When Ba2BiNbO6 (space group P4/mmm) (under 4 GPa pressure) is calculated with PW91, the mean atomic volume is 15.9 Å³/atom.

We ran PBEsol on MoWO6 (space group P4/mmm) (ε_biax = +1% in the (001) plane) and found that its mean atomic volume is 13.9 Å³/atom.

When hcp La (space group P63/mmc) (+0.8% biaxial strain in the (0001) plane) is calculated with revPBE+D3(BJ), the mean atomic volume is 36.9 Å³/atom. Experimentally, unstrained La (Fm-3m) has a volume of 37.03 Å³/atom (diffraction).

We ran AM05 on MgCd3O4 (space group P3m1) (-0.5% uniaxial strain along [0001]) and found that its mean atomic volume is 15.3 Å³/atom.

We ran LDA on Pd and found that its mean atomic volume is 14.1 Å³/atom. As measured, Pd (Fm-3m) has a volume of 14.75 Å³/atom (diffraction).

When TaRuN2 (space group P-6) (under 1.5 GPa pressure) is calculated with MACE-MPA-0 (machine-learned potential), the mean atomic volume is 10.8 Å³/atom.

When Mn2SiTeO7 (space group Cm) is calculated with PET-OMat-S (machine-learned potential), the mean atomic volume is 12.7 Å³/atom.

We ran PBEsol on Ga2Al4As3Sb3 (space group Cm) (+0.75% biaxial strain in the (100) plane) and found that its mean atomic volume is 26.0 Å³/atom.

We ran PW91 on YPb2TaO6 (space group Amm2) and found that its mean atomic volume is 16.0 Å³/atom.

We ran PBEsol on Ge2N2O (space group Cmc2_1) and found that its mean atomic volume is 13.9 Å³/atom. In experiments on it, the volume is 13.68 Å³/atom (diffraction).

When Lu2Ge2O5 (space group P-3m1) (at 6 GPa) is calculated with PBE (remark: doubtful), the mean atomic volume is 13.4 Å³/atom.

We ran RPBE on NbNi3 (space group Pm-3m) (under 7.5 GPa pressure) and found that its mean atomic volume is 12.3 Å³/atom. Measurements on NbNi3 (Pmmn) at ambient pressure find a volume of 12.44 Å³/atom (diffraction).

When quartz-type BAsO4 is calculated with r2SCAN, the mean atomic volume is 10.4 Å³/atom. In the lab, it shows a volume of 10.25 Å³/atom (diffraction).

We ran r2SCAN on Mn2SSe (space group R-3m) (+1.5% biaxial strain in the (0001) plane) and found that its mean atomic volume is 18.8 Å³/atom.

When BaSrTiSnO6 (space group Pmmm) (+1.2% biaxial strain in the (100) plane) is calculated with PET-MAD-S 1.6 (machine-learned potential), the mean atomic volume is 13.3 Å³/atom.

When HfTaC2 (space group P4/mmm) is calculated with r2SCAN, the mean atomic volume is 11.7 Å³/atom.

We ran MACE-MPA-0 (machine-learned potential) on Hf4ZrC4O (space group R3m) (uniaxial strain ε = +1.6% along [1-100]) and found that its mean atomic volume is 12.6 Å³/atom.

When InB5N3Sb3 (space group C2) is calculated with PBE+D3(BJ), the mean atomic volume is 18.6 Å³/atom.

When InGa3As3P (space group Amm2) is calculated with PBEsol, the mean atomic volume is 23.4 Å³/atom.

We ran PBE on Lu2Co12P7 (space group P-6) and found that its mean atomic volume is 11.8 Å³/atom.

When Mn2GaAl (space group Pmmm) (NM calculation) is calculated with RPBE, the mean atomic volume is 12.7 Å³/atom.

We ran PET-OMat-S (machine-learned potential) on zinc-blende GaN (ε_biax = +1.2% in the (110) plane) and found that its mean atomic volume is 12.0 Å³/atom. Experiment gives unstrained GaN (P63mc) a volume of 11.52 Å³/atom (diffraction).

When anatase-type ZrO2 (space group I4_1/amd) is calculated with PBEsol (remark: doubtful), the mean atomic volume is 14.1 Å³/atom. Experiment gives ZrO2 (P21/c) a volume of 11.88 Å³/atom (diffraction).

We ran PBEsol on Ti3NbCo8 (space group R3m) (ε_biax = +1.5% in the (11-20) plane) and found that its mean atomic volume is 12.1 Å³/atom.

When GaAlP2 (space group R3m) (uniaxial strain ε = +1.5% along [1-100]) is calculated with PET-OMAD-S (machine-learned potential), the mean atomic volume is 20.4 Å³/atom.

When NbMo2Al6 (space group C222) is calculated with r2SCAN, the mean atomic volume is 15.7 Å³/atom.

When willemite-II Si3N4 (space group I-43d) (uniaxial strain ε = +0.75% along [111]) is calculated with PBEsol, the mean atomic volume is 9.7 Å³/atom. As measured, unstrained Si3N4 (P63/m) has a volume of 10.39 Å³/atom (200 K, diffraction).

We ran PBE on B7N2P3As2 (space group Imm2) and found that its mean atomic volume is 10.6 Å³/atom.

We ran LDA on h-BN (space group P6_3/mmc) (uniaxial strain ε = +1% along [11-20]) and found that its mean atomic volume is 8.8 Å³/atom. Measurements on unstrained BN (P63/mmc) find a volume of 9.04 Å³/atom (diffraction).

We ran vdW-DF-C09 on TaNbW2Se8 (space group P-6m2) and found that its mean atomic volume is 20.8 Å³/atom.

We ran LDA on Si3Ge2Sn (space group P3m1) (+0.5% biaxial strain in the (0001) plane) and found that its mean atomic volume is 22.5 Å³/atom.

When SrMgCl4 (space group Cmc21) is calculated with PBE, the mean atomic volume is 26.1 Å³/atom.